(010)-oriented ordered Ga0.8Al0.2As surface (Cm, no. 8), 4.1 Å thick film by AM05 => computed direct gap E_g,dir 1.885 eV; vs lab value: Ga0.8Al0.2As (alloy, F-43m): band gap = 1.7 eV (film, host layers of quantum well solar cell)
Al2NP (R-3m) by MACE-MPA-0 (machine-learned potential) => V/N 11.8 A^3/atom
Fe (iron) (I4/mmm, no. 139), Mn_Fe center, substitution level 1/32 by DFT-PBE => DOS near E_F (about ±0.4 eV) 1.244 states/eV per atom, near-E_F spin polarization -0.52 %, net spin magnetic moment per cell 0.875 Bohr magnetons, maximum local spin moment 2.133 Bohr magnetons
LiZnPS4 (lithium zinc thiophosphate) (I-4, no. 82), (100)-oriented surface, 14.3 Å thick film by DFT-PBEsol => E_vac − E_CBM 3.75 eV
ordered Sn0.5Si0.5O2 (C2, no. 5) by DFT-PBE => lattice parameter along the a axis 9.142 Å, b 5.272 Å, unit-cell edge length c 9.176 Å, density 3.167 g cm⁻³, mean nearest-neighbour distance 1.768 Å, ∠(a, c) of the conventional cell 91.69 degrees
gallium aluminum nitride (Ga2AlN3) (P3m1, no. 156), O_N center (next to 4 Ga), 8.33% O-doped by revPBE+D3 => computed maximum gap around the Fermi energy 2.004 eV, computed HOMO-LUMO gap 0.000 eV; vs lab value: Ga2AlN3 (alloy, P63mc): band gap = 4.09 eV (film, photoluminescence peak)
ZnSiO3 (zinc metasilicate) (C2/m, no. 12), (100)-oriented surface, 19.9 Å thick film by DFT-PBE => mean nearest-neighbour distance 1.799 Å, film thickness measured between the outermost atomic centers 18.28 Å, min. internuclear distance 1.717 Å
magnesium lead oxide (MgPbO2) (P4/nmm, no. 129) by DFT-PBE => V/N 15.5 A^3/atom
yttrium gallium oxide (YGaO3) (R32, no. 155) by DFT (LDA) => computed band gap 3.26 eV
Ag2CeAs2 (P-3m1), (11-20) surface, 6.5 Å film by DFT-PBE => mean nearest-neighbour distance 2.697 Å, film thickness measured between the outermost atomic centers 4.517 Å, min. internuclear distance 2.622 Å
CuInSe2 (R3m), (11-20) surface, 4.2 Å film by DFT-PBE => mean nearest-neighbour distance 2.460 Å, film thickness measured between the outermost atomic centers 2.713 Å, min. internuclear distance 2.352 Å
Bi4Se5Te (C2/m) by HSE06@PBE => computed band gap 0.61 eV
Sc4AlN5 (R-3m), neutral Al-on-Sc antisite (site 1 of 2), 40-atom cell, from the pure elements by DFT-r2SCAN (remark: doubtful: it includes the strain energy of another functional's geometry) => formation energy E_f 2.31 eV
IrCu intermetallic (R-3m, no. 166) by PET-OMAD-S (machine-learned potential) => V/N 12.9 A^3/atom
Cs2SnGeBr3Cl3 (Pmmm) by PBE+D3 => electron band mass 0.13 m0
gallium scandium aluminum oxide (Ga2ScAlO6) (R3, no. 146) by DFT-PBE => hole effective mass (harmonic mean over directions) 1.835 m0
Ga2SeS (P3m1), As substituting for S (site 4 of 4), 1 in 12 by PBE+D3(BJ) => lattice parameter along the a axis 3.715 Å, unit-cell edge length c 31.06 Å, mean dopant-site bond length (CN = 3) 2.424 Å, relative change in mean atomic volume 0.154 %
Hf2TaC3 (P-3m1) by SevenNet-l3i5 (machine-learned potential) => V/N 12.1 A^3/atom
ordered Cd0.5Hg0.5Te0.25Se0.75 (P3m1, no. 156) by DFT-PBEsol => computed band gap 0.00 eV
WS2 (tungsten disulfide), neutral S_W center in a sheet, 36-atom host supercell by DFT-PBEsol => E_vac − E_CBM 4.84 eV
ordered Sc0.5In0.25Ga0.25N (R-3m, no. 166), neutral v_N center (next to 3 Ga and 3 Sc), 32-atom host supercell, chemical potentials taken from the elemental phases by PET-OMat-S (machine-learned potential) => formation energy E_f 2.91 eV
ordered SnS1.75Se0.25 (Pm, no. 6), 2D form, 1-layer-thick film by PET-MAD-S 1.6+D3(BJ) (machine-learned potential) => formation energy from the elements -0.51 eV/atom
MnFeGaBi intermetallic (Pmn21, no. 31), (100)-oriented surface, 8.2 Å thick film by DFT-PBEsol => mean nearest-neighbour distance 2.504 Å, film thickness measured between the outermost atomic centers 6.913 Å, min. internuclear distance 2.373 Å
(0001)-oriented hexagonal sodium antimonide surface (P63/mmc, no. 194), 14.3 Å thick film by PBE+D3 => ionization potential 2.34 eV; vs lab value: Na3Sb (P63/mmc): ionisation energy = 3.1 eV (film, effective photoemission threshold of photocathode)
CoPtNiAl3 (Amm2), (010) surface, 8.2 Å film by DFT-PBEsol => work function φ 4.94 eV
BaRh2AsP (I4mm, no. 107), neutral v_Ba center, 25-atom host supercell, chemical potentials taken from the elemental phases by DFT-PBEsol => formation energy E_f 2.52 eV
YScAl2O6 (Imm2) by DFT-r2SCAN (remark: doubtful: the cell and its end members may not have kept one structure) => alloy formation enthalpy from the Imma parent compounds YAlO3 and ScAlO3 9.873 meV per atom
beta-MgPd3 (Pm-3m), Ce substituting for Mg, 11.1% Ce by DFT-r2SCAN => lattice parameter along the a axis 3.955 Å, mean dopant-site bond length (CN = 12) 2.844 Å, relative change in mean atomic volume 1.795 %
ordered Sn0.5Ge1.5SiN4 (Pm, no. 6), Ga_Ge center (site 2 of 3), substitution level 1/6 by DFT-HSE06 => computed maximum gap around the Fermi energy 2.679 eV, computed HOMO-LUMO gap 0.000 eV, net spin magnetic moment per cell 1 Bohr magnetons, maximum local spin moment 0.226 Bohr magnetons
cesium silver sulfide (CsAg3S2) (C2/m, no. 12), (100)-oriented surface, 21.9 Å thick film by DFT-r2SCAN => E_vac − E_CBM 3.39 eV
ordered GeS0.5Se0.5 (R3m, no. 160), Cu_Ge center (site 1 of 2), 25% Cu-doped by PBE+D2 => computed HOMO-LUMO gap 0.000 eV
Y2GeI2 (R-3m, no. 166), 2D form, 3 monolayers by r2SCAN+rVV10 => energy of cleavage 0.22 J/m2